Simulation summary

crystal & space group & method & remark & Pugh ratio (K/G) & longitudinal wave velocity [km/s] & transverse sound velocity [km/s] & Debye velocity [km/s] & characteristic Debye temperature Θ [K] & amorphous limit of the lattice thermal conductivity [W/(m·K)] & experimental value \\
\hline
SrPdV$_{2}$O$_{8}$ & P$\bar{3}$m1 & r²SCAN & - & 4.23 & 5.22 & 2.21 & 2.50 & 304 & 0.89 & - \\
OsBr$_{4}$ & Pbca & r²SCAN+rVV10 & - & 1.56 & 2.28 & 1.34 & 1.49 & 146 & 0.30 & - \\
MgPt2Al5 & Immm & r²SCAN & metallic, and in good metals electrons carry most of the heat & 3.11 & 4.60 & 2.18 & 2.46 & 284 & 0.75 & - \\
HfNiGe$_{2}$ & P4/nmm & r²SCAN & metallic, and in good metals electrons carry most of the heat & 1.82 & 4.85 & 2.73 & 3.04 & 361 & 0.91 & - \\
Sc$_{3}$RhZn$_{3}$Ge$_{2}$ & P$\bar{6}$2m & r²SCAN & metallic, and in good metals electrons carry most of the heat & 1.94 & 5.36 & 2.96 & 3.30 & 382 & 0.95 & - \\
CuCo$_{2}$F$_{9}$ & C2 & r²SCAN+U & - & 2.17 & 6.82 & 3.64 & 4.07 & 509 & 1.4 & - \\
MnAlB & C2/m & r²SCAN & - & 1.10 & 8.09 & 5.19 & 5.70 & 777 & 2.2 & - \\
LiSrC3O3N3 & C2/c & r²SCAN & - & 2.13 & 5.88 & 3.16 & 3.53 & 473 & 1.4 & - \\
defect chalcopyrite ZnGa2S4 & I-4 & r²SCAN & - & 1.61 & 4.99 & 2.91 & 3.23 & 349 & 0.79 & - \\
Na$_{3}$NpO$_{4}$ & Fmmm & r²SCAN & - & 1.77 & 4.69 & 2.66 & 2.96 & 373 & 1.0 & - \\
Sr$_{2}$As$_{2}$O$_{7}$ & C2/m & r²SCAN & - & 2.71 & 5.21 & 2.59 & 2.91 & 342 & 0.90 & - \\
Ca$_{2}$Pt$_{7}$AlSi$_{3}$ & I$\bar{4}$m2 & r²SCAN & metallic, and in good metals electrons carry most of the heat & 2.73 & 4.48 & 2.22 & 2.49 & 288 & 0.75 & - \\
HfH$_{2}$S & R3m & r²SCAN & - & 1.49 & 5.49 & 3.27 & 3.62 & 485 & 1.4 & - \\
AgCrSe$_{2}$ & R$\bar{3}$m & r²SCAN & - & 4.01 & 3.80 & 1.65 & 1.86 & 195 & 0.49 & AgCrSe2 (R3m): longitudinal speed of sound 3.65 km/s (at room temperature, by the ultrasonic pulse-echo method), transverse speed of sound 1.78 km/s (at room temperature, by the ultrasonic pulse-echo method), mean speed of sound 2.003 km/s (295 K, Debye average of pulse-echo speeds of sound), Debye temperature 172 K (polycrystal, from elastic constants, from pulse-echo speeds of sound at room temperature) \\
MgInGaS$_{4}$ & I$\bar{4}$ & r²SCAN & - & 1.87 & 4.42 & 2.47 & 2.75 & 285 & 0.63 & - \\
CeCuS$_{2}$ & P2$_{1}$/c & r²SCAN & - & 1.83 & 4.81 & 2.70 & 3.01 & 329 & 0.77 & - \\